Calculated properties

- Ti4AuZnC2 (space group P-6m2): HISS calculated band gap 0.00 eV
- MnGe2SeTe2 (space group P3m1): r²SCAN50 (remark: not the ground state) maximum local spin moment 4.718 Bohr magnetons
- AlTe (space group Fm-3m), +1.5% uniaxial strain along [001], other dimensions held: PET-OMAD-S (machine-learned potential) lowest zone-center optical phonon frequency (negative if imaginary) 128.0 cm^-1
- ScZrW4 (space group F-43m), -1.5% biaxial strain in the (111) plane: HSE06 calculated band gap 0.00 eV
- AuCu3Zn4 (space group P4/mmm): r²SCAN (remark: without LO-TO splitting) ω_max(Γ) 209 cm^-1
- Pt3CuAl2 (space group P3m1), +2.4% biaxial strain in the (0001) plane: r²SCAN V/N 15.1 Å³/atom
- Mn2InC2 (space group Cmmm): BEEF-vdW (remark: not the ground state) formation energy from the elements 0.57 eV/atom
- CaTeF6 (space group Fm-3m): HSE06 formation energy from the elements -2.82 eV/atom
- B4 ZnO, -2.4% biaxial strain in the (10-10) plane: MACE-MPA-0 (machine-learned potential) lowest zone-center optical phonon frequency (negative if imaginary) 88.06 cm^-1
- Pb2Cd2S3Te (space group Cm): LDA (remark: doubtful: it relaxed to a cell whose proportions differ from the given one's by over 8%) V/N 23.9 Å³/atom
- K2H2S (space group C2/c): r²SCAN+D3(BJ) orientationally averaged electronic relative permittivity ε_r,∞ 3.042, directionally averaged long-wavelength refractive index 1.744
- A15 Cr3Ge, -1.5% biaxial strain in the (111) plane: HSE06 lowest zone-center optical phonon frequency (negative if imaginary) 163.0 cm^-1
- CaYAu2Ge2 (space group P-3m1): HSE06 bulk modulus B_0 72 GPa
- SrLaAuGa (space group F-43m): PBEsol formation energy from the elements -0.56 eV/atom
- Ag2Zr2Zn (space group I4/mmm): PET-MAD-S 1.6 (machine-learned potential) G_H 26.13 GPa, VRH-averaged elastic modulus E 71.92 GPa, c11 107.0 GPa, c12 90.87 GPa, c13 85.68 GPa, c33 134.8 GPa
- NaMnSe2 (space group I-4m2): r²SCAN formation energy from the elements -0.88 eV/atom
- PdSnTe (space group F-43m): AM05 bulk modulus B_0 86 GPa
- TiTeSe2S2 (space group P-1): r²SCAN+D3(BJ) (remark: without LO-TO splitting) ω_max(Γ) 321 cm^-1
- CaCl2 (space group R-3m): PBEsol+D3(BJ) V/N 25.4 Å³/atom [lab value: CaCl2 (Pnnm): volume = 28.09 Å³/atom (diffraction)]
- R-Nb2O5, +5.4% shear strain between [010] and [001]: HSE06 calculated minimum vertical band gap 4.402 eV [lab value: unstrained Nb2O5 (orthorhombic, Pbam): band gap = 3.5 eV]
- RhCuAl4 (space group R-3m): HSE06 calculated band gap 0.00 eV
- CsHgInBr6 (space group P312): PBEsol calculated band gap 2.26 eV
- Al2SbAs (space group P4/mmm), -1.2% uniaxial strain along [110]: r²SCAN cell length a 3.896 angstrom, unit-cell edge length c 5.503 angstrom, mass density 4.982 g/cm3, avg. NN distance r_NN 2.734 angstrom, minimum distance from Al to its nearest neighbors 2.734 angstrom, longest Al–neighbour distance in the first coordination sphere 2.776 angstrom
- In3Ga2B2As7 (space group R3m): GFN1-xTB (tight binding) (remark: without LO-TO splitting) ω_max(Γ) 609 cm^-1